DFT results

RuCoAl2 (Cmmm) | PBEsol (remark: without LO-TO splitting) | highest-frequency Γ mode without LO–TO splitting 412 cm⁻¹
MgZnI2 (P6_3/mmc), at the lattice parameters of MgHgI2 | PBEsol (remark: without LO-TO splitting) | highest-frequency Γ mode without LO–TO splitting 295 cm⁻¹
Cs2OsO2F4 (C2/m), under uniaxial strain of -1.2% in the [001] direction | PBEsol (remark: without LO-TO splitting) | highest-frequency Γ mode without LO–TO splitting 928 cm⁻¹
Cs3K2AgSb2 (R-3m), (0001) biaxial strain, ε = -3% | r²SCAN (remark: without LO-TO splitting) | highest-frequency Γ mode without LO–TO splitting 175 cm⁻¹
La6In2NO (Fm-3m) | PBEsol (remark: without LO-TO splitting) | highest-frequency Γ mode without LO–TO splitting 364 cm⁻¹
WTaNbRu3 (P4mm) | MACE-MPA-0 (machine-learned potential) (remark: without LO-TO splitting) | highest-frequency Γ mode without LO–TO splitting 180 cm⁻¹
BaScAuTe3 (P2_1/m) | PET-OMAD-S (machine-learned potential) (remark: without LO-TO splitting) | highest-frequency Γ mode without LO–TO splitting 227 cm⁻¹
manganese disulphide (MnS2) (P-3m1) | r2SCAN+rVV10 (remark: without LO-TO splitting) | highest-frequency Γ mode without LO–TO splitting 385 cm⁻¹; vs experiment: MnS2 (pyrite, Pa-3): highest zone-centre phonon = 480 cm⁻¹ (powder, Raman scattering in diamond anvil cell)
MgPbZnSnTe4 (P2/m), on the lattice of MgPbCdSnTe4 | PBEsol (remark: without LO-TO splitting) | highest-frequency Γ mode without LO–TO splitting 178 cm⁻¹
1T-HfSe2 (P-3m1), +4.5% shear strain between [1-100] and [0001] | HSE06+D3 (remark: without LO-TO splitting) | highest-frequency Γ mode without LO–TO splitting 228 cm⁻¹
Cd2SiS4 (I-42m) | r²SCAN (remark: without LO-TO splitting) | highest-frequency Γ mode without LO–TO splitting 529 cm⁻¹
NiAs-type SnCu (P63/mmc), -1.2% biaxial strain in the (10-10) plane | PET-OMAD-S (machine-learned potential) (remark: without LO-TO splitting) | highest-frequency Γ mode without LO–TO splitting 250 cm⁻¹
BaCaAuAg (F-43m) | PET-OMat-S (machine-learned potential) (remark: without LO-TO splitting) | highest-frequency Γ mode without LO–TO splitting 137 cm⁻¹
Ta2Cu (P2_1/m) | HSE06 (remark: without LO-TO splitting) | highest-frequency Γ mode without LO–TO splitting 207 cm⁻¹
Al6Si5 (R-3c), at the lattice parameters of Al6Ge5 | r²SCAN (remark: without LO-TO splitting) | highest-frequency Γ mode without LO–TO splitting 398 cm⁻¹
WMo3N4 (P3m1) | PBEsol (remark: without LO-TO splitting) | highest-frequency Γ mode without LO–TO splitting 735 cm⁻¹